formula & space group & case & functional & remark & result & measured \\
\hline
Mg1 O6 Pt2 Zn1 & R3 & - & r²SCAN & - & ΔH$_{f}$ -1.28 eV/atom & - \\
Al1 As5 In4 & R3m & - & MACE-MPA-0 (machine-learned potential) & - & cell volume per atom 28.3 Å^3/atom & - \\
Ca1 Cu2 Se2 Si1 Te2 & C2 & - & HSE06 & - & calculated smallest direct gap 2.142 eV & - \\
F6 Mg1 Tl2 Zn1 & Fm$\bar{3}$m & - & LDA & - & cell volume per atom 12.9 Å^3/atom & - \\
CaZrIr2Al & I-4m2 & - & LDA & - & ΔH$_{f}$ -0.71 eV/atom & - \\
Cu1 Ge1 Hf2 & P4/mmm & - & r²SCAN & - & ΔH$_{f}$ -0.31 eV/atom & - \\
bixbyite-type Al$_{2}$O$_{3}$ & - & - & r²SCAN & - & total (electronic + ionic) dielectric constant 9.5 & Al2O3 (phase not stated): static permittivity = 9 (at 0.1 GHz) \\
I8 Na1 Rb3 & Cm & - & PET-OMAD-S (machine-learned potential) & - & lowest Γ-point phonon frequency excluding acoustic modes (imaginary reported as negative) 18.05 cm⁻¹ & - \\
Ag2In & Cmcm & +1.5% biaxial strain in the (001) plane, other dimensions held & SevenNet-0 (machine-learned potential) & without LO-TO splitting & ω$_{max}$(Γ) 123 cm⁻¹ & - \\
CuAl3As2Te2 & P-4m2 & - & BEEF-vdW & without LO-TO splitting & ω$_{max}$(Γ) 363 cm⁻¹ & - \\
Cs2 I5 In2 K1 & C2/m & - & LDA & - & hole effective mass (harmonic mean over directions) 1.685 m_0; Hill shear modulus 6.30 GPa; Young's modulus E in the Hill approximation 16.71 GPa; max. Γ phonon freq. (computed cell) 120.5 cm⁻¹; formation energy referenced to the C2/m phases of Cs$_{3}$In$_{2}$I$_{5}$ and K$_{3}$In$_{2}$I$_{5}$ 2.663 meV atom⁻¹; isotropic Poisson ratio (VRH) 0.327 & - \\
Ru1 Ti3 & Immm & - & HSE06 & - & DOS within ~0.2 eV of E$_{F}$ 0.741 states/eV per atom; mean magnitude of the group velocity on the Fermi surface 3.173 10⁵ m/s & - \\
A15 Fe & Pm-3n & +2.4% biaxial strain in the (001) plane & r²SCAN & - & cell volume per atom 12.4 Å^3/atom & unstrained Fe (Im-3m): volume = 11.84 Å³/atom (diffraction) \\
InAl2P3 & Immm & - & PET-OMAD-S (machine-learned potential) & without LO-TO splitting & ω$_{max}$(Γ) 325 cm⁻¹ & - \\
chalcopyrite CuInSe$_{2}$ & - & - & r²SCAN & - & Hill shear modulus 23.14 GPa; Young's modulus E in the Hill approximation 61.71 GPa; elastic stiffness constant C$_{11}$ 79.90 GPa; elastic stiffness constant C$_{12}$ 52.73 GPa; elastic stiffness constant C$_{13}$ 52.52 GPa; elastic stiffness constant C$_{33}$ 79.84 GPa & shear modulus = 21.81 GPa (polycrystal, 295 K, from pulse-echo speeds of sound), Young's modulus = 68.8 GPa (chalcopyrite, ultrasound) \\
Ag3 Bi1 Te4 & C2/m & - & GGA-PBEsol & - & cell volume per atom 26.4 Å^3/atom & - \\
ScAlN2 & C2/m & - & HSE06 & - & ΔH$_{f}$ -1.61 eV/atom & - \\
Ir1 Mo2 Ni1 & Cmmm & - & RPA@PBEsol & doubtful: it includes the strain energy of another functional's geometry & ΔH$_{f}$ -0.12 eV/atom & - \\
Hf1 S2 & R$\bar{3}$m & - & LDA & - & energy difference ΔE with respect to the octahedral 1T phase 12.37 meV atom⁻¹ & - \\
Ca2RhNiZn & Imm2 & - & GGA-PBEsol & without LO-TO splitting & ω$_{max}$(Γ) 222 cm⁻¹ & - \\
Br1 C4 I1 K2 N4 & C2/m & - & SCAN+rVV10 & - & ΔH$_{f}$ -0.03 eV/atom & - \\
Pb1 Se4 Sr3 & P4/mmm & biaxial ε$_{∥}$ = +0.5%, (001) plane & r²SCAN & - & (001) out-of-plane strain -0.142 % & - \\
Ag1 Al1 O4 Zn2 & I$\bar{4}$2m & - & LMBJ & - & calculated E$_{g}$ 2.01 eV & - \\
Ag1 Cu2 Ni9 & C2/m & - & r²SCAN & - & DOS within ~0.4 eV of E$_{F}$ 1.018 states/eV per atom; spin polarisation in the vicinity of the Fermi level -70.76 %; max. Γ phonon freq. (computed cell) 287.4 cm⁻¹; largest atomic spin magnetic moment 0.822 μB; formation energy referenced to the R$\bar{3}$m phases of Ni$_{3}$Cu and Ni$_{3}$Ag 6.078 meV atom⁻¹ & - \\